Simulation summary

wurtzite lithium bromide by r2SCAN → atomic volume 25 Å^3/atom; vs measured: LiBr (Fm-3m): volume = 20.81 Å³/atom (diffraction)
KBOS in Cc by r2SCAN+rVV10 → elastic shear modulus 13.4 GPa, Young's modulus 35 GPa
Rb2FeI3Br in P2 by r2SCAN+U → mass per unit volume 3.09 g/cm³, energy above the convex hull of competing phases 31 meV per atom
CuSiB6S2 in P-1 by HSE06 → computed minimum direct band gap 1.80 eV
Hf2Ti2SbAs in P4mm by a learned potential, which relaxed it where DFT didn't → equilibrium volume predicted by a machine-learned interatomic potential 18.50 Å^3/atom, E_form (relaxed and evaluated with an ML potential) -0.788 eV atom⁻¹, MLIP hull distance at the MLIP-optimized geometry 24 meV per atom
K2PtS2 in Immm by r2SCAN → atomic volume 24 Å^3/atom; vs measured: volume = 23.82 Å³/atom (diffraction)
SrCa3Si2O8 in P-3m1 by r2SCAN → formation energy from the elements -3.3 eV atom⁻¹
Al2PbAs2S in R3m by r2SCAN → computed bandgap energy 1.1 eV
MgAg2Sn in Pmmn by PBE → mass per unit volume 7.46 g/cm³, cohesive energy E_c 2.56 eV atom⁻¹, density of states at the Fermi energy 0.22 per eV per atom
tetragonal CsPb2Cl5 by r2SCAN+rVV10 → computed bandgap energy 4.2 eV; vs measured: optical gap = 4.27 eV (tetragonal layered, optical absorption)
YZnPSe in P63mc by r2SCAN+rVV10 → formation energy from the elements -1.3 eV atom⁻¹
Mg5Be2B13 in R-3m by PBE → formation energy from the elements 0.0 eV atom⁻¹
Mg2ScAlO5 in P63mc by PBE → atomic volume 11 Å^3/atom
YSc2B6 in P6/mmm by r2SCAN → B_0 185 GPa
V2N3 in P-3m1 by r2SCAN → atomic volume 11 Å^3/atom
LiCuO2 in Fd-3m by r2SCAN+rVV10 → energy by which FM order is favored over the best competing order 19 meV per magnetic atom
AuGa2Bi in P-3m1 by PBE → total magnetic moment per atom 0.0 μB/atom
K3Cu3FeF12 in R-3 by r2SCAN → total magnetic moment per atom 0.0 μB/atom
MnNi2Be in Fm-3m by r2SCAN → formation energy from the elements -0.3 eV atom⁻¹
CuHg2GaTe4 in I-42m by r2SCAN → total magnetic moment per atom 0.0 μB/atom
Li2Mn3CuP3 in Pmmn by r2SCAN → mass per unit volume 3.98 g/cm³, energy above the convex hull of competing phases 7 meV per atom, cohesive energy E_c 3.62 eV atom⁻¹
K4PtH2 in R-3m by HSE06 → total magnetic moment per atom 0.0 μB/atom
Li3Ni2AlO6 in C2/m by r2SCAN+U → mass per unit volume 4.38 g/cm³, energy above the convex hull of competing phases 3 meV per atom
BeBON in P3m1 by PBE → atomic volume 6 Å^3/atom